Computed values

BaFeN$_{2}$ (C2/c) was studied in DFT (r2SCAN), where its bulk modulus equals 68 GPa.
Measurements on Al2O3 (R-3c) find a bulk modulus of 253.5 GPa (295 K, Voigt-Reuss-Hill average of measured elastic constants). Within DFT (r2SCAN), kappa-Al$_{2}$O$_{3}$ is found to have a bulk modulus of 223 GPa.
CoSbS$_{3}$ (Pnma) was studied in DFT (r2SCAN), where its bulk modulus equals 50 GPa.
Ti$_{3}$GeO (Cmcm) was studied in DFT (r2SCAN), where its bulk modulus equals 176 GPa.
Within DFT (r2SCAN), ScNiGa$_{5}$ (P4/mmm) is found to have a bulk modulus of 98 GPa.
Mo$_{3}$Mn (Pm-3n) was studied in DFT (r2SCAN), where its bulk modulus equals 224 GPa.
Within DFT (r2SCAN), Au$_{2}$Ga$_{2}$Sn (P6$_{3}$/mmc) is found to have a bulk modulus of 88 GPa.
Within r²SCAN+U, Mg14NiAlO16 (Pmmm) is found to have a bulk modulus of 168 GPa.
Within r²SCAN+U+rVV10, Ni$_{2}$Ge(BO$_{3}$)$_{2}$ (R-3) is found to have a bulk modulus of 138 GPa.
Within r²SCAN+rVV10, FeNbTe$_{2}$ (P2$_{1}$/c) is found to have a bulk modulus of 36 GPa.
Mg$_{3}$Pd$_{2}$Zn$_{7}$ (R-3m) was studied in DFT (r2SCAN), where its bulk modulus equals 86 GPa.
Within DFT (r2SCAN), Ca$_{2}$AuGa$_{3}$ (Pmm2) is found to have a bulk modulus of 55 GPa.
LaMgPt2 (R-3m) was studied in DFT (r2SCAN), where its bulk modulus equals 94 GPa.
EuZrS3 (Pnma) was studied in DFT (r2SCAN), where its bulk modulus equals 75 GPa.
Cu$_{3}$AuS$_{2}$ (P1) was studied in DFT (r2SCAN), where its bulk modulus equals 62 GPa.
Bi3Te2Se (P-3m1) was studied in r²SCAN+rVV10, where its bulk modulus equals 34 GPa.